{"formula": "Co1 Fe6 Pt1", "sg": "P4/mmm, no. 123", "case": "-3% biaxial strain in the (110) plane", "xc": "MACE-MPA-0 (machine-learned potential)", "volume [Å³ per atom]": 12.3}
{"formula": "As1 Fe1 S1", "sg": "P21/c, no. 14", "measured": "volume = 14.62 Å³/atom (diffraction)", "xc": "PET-OMAD-S (machine-learned potential)", "volume [Å³ per atom]": 13.9}
{"formula": "Nb6 P7 Ta1", "sg": "R-3m, no. 166", "xc": "GGA-PBE", "volume [Å³ per atom]": 16.3}
{"formula": "CuPt-ordered Ga2PAs", "sg": "R3m", "case": "+2% biaxial strain in the (0001) plane", "xc": "GFN1-xTB (tight binding)", "volume [Å³ per atom]": 23.8}
{"formula": "Ga1 In1 O7 Zn4", "sg": "P63/mmc, no. 194", "case": "+2.4% biaxial strain in the (0001) plane", "xc": "MACE-MPA-0 (machine-learned potential)", "volume [Å³ per atom]": 12.7}
{"formula": "LiLaPbP2", "sg": "Pmmm", "xc": "GGA-PBE", "volume [Å³ per atom]": 22.2}
{"formula": "Br3 Cs2 I3 Sn2", "sg": "Pmmm, no. 47", "case": "-0.75% biaxial strain in the (001) plane", "xc": "GGA-PBE", "volume [Å³ per atom]": 45.2}
{"formula": "fluorite CeO2", "case": "+1% uniaxial strain along [110]", "measured": "unstrained CeO2 (Fm-3m): volume = 13.19 Å³/atom (295 K, diffraction)", "xc": "PET-OMat-S (machine-learned potential)", "volume [Å³ per atom]": 13.6}
{"formula": "WC-type MoN", "measured": "MoN (P63mc): volume = 10.01 Å³/atom (diffraction)", "xc": "RPBE", "volume [Å³ per atom]": 10.3}
{"formula": "Hf1 Nb1 O8 V2", "sg": "P2/m, no. 10", "case": "+1.5% biaxial strain in the (001) plane", "xc": "CHGNet 0.3.0 (machine-learned potential)", "volume [Å³ per atom]": 11.6}
{"formula": "Fe2Co3Ni3", "sg": "P-4m2", "case": "-1% biaxial strain in the (001) plane", "xc": "MEAM (force field)", "volume [Å³ per atom]": 11.2}
{"formula": "ZnSiP2", "sg": "Ama2", "xc": "GGA-PBE", "volume [Å³ per atom]": 19.5}
{"formula": "O6 Pb1 Sn1 Ti2", "sg": "P4/mmm, no. 123", "xc": "MACE-MPA-0+D3(BJ) (machine-learned potential)", "volume [Å³ per atom]": 12.2}
{"formula": "Ca1 Nb1 O6 Sc2", "sg": "R32, no. 155", "xc": "GGA-PBEsol", "volume [Å³ per atom]": 12.1}
{"formula": "SnPtS4", "sg": "P3m1", "xc": "PBE+D3(BJ)", "volume [Å³ per atom]": 20.5}
{"formula": "Hf2 O7 S1 Si2", "sg": "Cm, no. 8", "xc": "MACE-MPA-0 (machine-learned potential)", "volume [Å³ per atom]": 12.6}
{"formula": "In1 N2 Y1", "sg": "P4/mmm, no. 123", "case": "-1% uniaxial strain along [110]", "xc": "GGA-PBE", "volume [Å³ per atom]": 13.9}
{"formula": "O6 Si2 Sn1", "sg": "C222, no. 21", "xc": "PET-OMAD-S (machine-learned potential)", "volume [Å³ per atom]": 16.2}
{"formula": "lithium niobate-type TiFeO3", "measured": "TiFeO3 (R-3): volume = 10.53 Å³/atom (diffraction)", "xc": "GGA-PBEsol", "volume [Å³ per atom]": 10.1}
{"formula": "S2 Zr1", "sg": "P63mc, no. 186", "xc": "LDA", "volume [Å³ per atom]": 21.3}
{"formula": "As1 B1 P1 Sc1", "sg": "R3m, no. 160", "xc": "GGA-PBEsol", "volume [Å³ per atom]": 18.5}
{"formula": "Ni1 Pt1 Si2", "sg": "Pmn21, no. 31", "xc": "MACE-MPA-0 (machine-learned potential)", "volume [Å³ per atom]": 13.8}
{"formula": "Ti3AlB", "sg": "Pm-3m", "case": "-2.4% uniaxial strain along [110]", "xc": "SevenNet-0 (machine-learned potential)", "volume [Å³ per atom]": 15.1}
{"formula": "Ge1 O8 Si2 Ti1", "sg": "Immm, no. 71", "case": "-1% biaxial strain in the (100) plane", "xc": "r²SCAN", "volume [Å³ per atom]": 8.7}